[PBE+D3(BJ)] W3S5Se in Cm, +3% biaxial strain in the (001) plane: volume = 18.6 Å³/atom
[PBEsol] In3Ga in Cmmm, -4.5% biaxial strain in the (100) plane: volume = 23.2 Å³/atom
[PET-OMat-S (machine-learned potential)] GeSn₂N₄ in I-42d: volume = 14.0 Å³/atom
[SevenNet-0 (machine-learned potential)] PdPt3SiGe3 in Pm: volume = 16.4 Å³/atom
[PBEsol] ordered Sn₀.₀₆₂₅Ge₀.₉₃₇₅ in P3m1: volume = 23.5 Å³/atom
[PET-OMat-S (machine-learned potential)] ordered InAs₀.₅Sb₀.₅ in C222, [100] axis strained uniaxially by -0.5%: volume = 25.8 Å³/atom
[vdW-DF] SrTi₂SnS₆ in P4/mmm, at 4 GPa: volume = 21.5 Å³/atom
[PBE] Cu₂As₂O₇ in C2 (remark: not the ground state): volume = 13.3 Å³/atom; vs measured: Cu2As2O7 (C2/c): volume 12.40 Å³/atom (293 K, diffraction)
[SevenNet-0+D3(BJ) (machine-learned potential)] Pb₂HfTiO₆ in Pmm2, under biaxial strain of +0.5% in the (100) plane: volume = 13.7 Å³/atom
[PET-MAD-S 1.6+D3(BJ) (machine-learned potential)] In₃GaTe₂S₂ in P3m1, under biaxial strain of +1.5% in the (0001) plane: volume = 30.0 Å³/atom
[r2SCAN] Pb₄SSeTe₂ in Pmm2, under biaxial strain of +0.8% in the (010) plane: volume = 31.9 Å³/atom
[SevenNet-l3i5 (machine-learned potential)] Pt₃PdSi₄ in Pmc2₁, [100] axis strained uniaxially by -0.5%: volume = 15.3 Å³/atom
[MACE-MPA-0 (machine-learned potential)] ordered PdSi₀.₂₅Ge₀.₇₅ in I4mm, [100] axis strained uniaxially by -1.6%: volume = 15.4 Å³/atom
[bond-order (force field)] wurtzite ZnTe in P63mc, -1.5% biaxial strain in the (0001) plane: volume = 26.9 Å³/atom; vs measured: unstrained ZnTe (P63mc): volume 27.59 Å³/atom (diffraction)
[PBE] Zn₃InGaO₆ in R3m, [0001] axis strained uniaxially by -3%: volume = 12.2 Å³/atom
[PET-OMat-S (machine-learned potential)] Hf₂W₂C₃ in R-3m, [0001] axis strained uniaxially by +1%: volume = 12.8 Å³/atom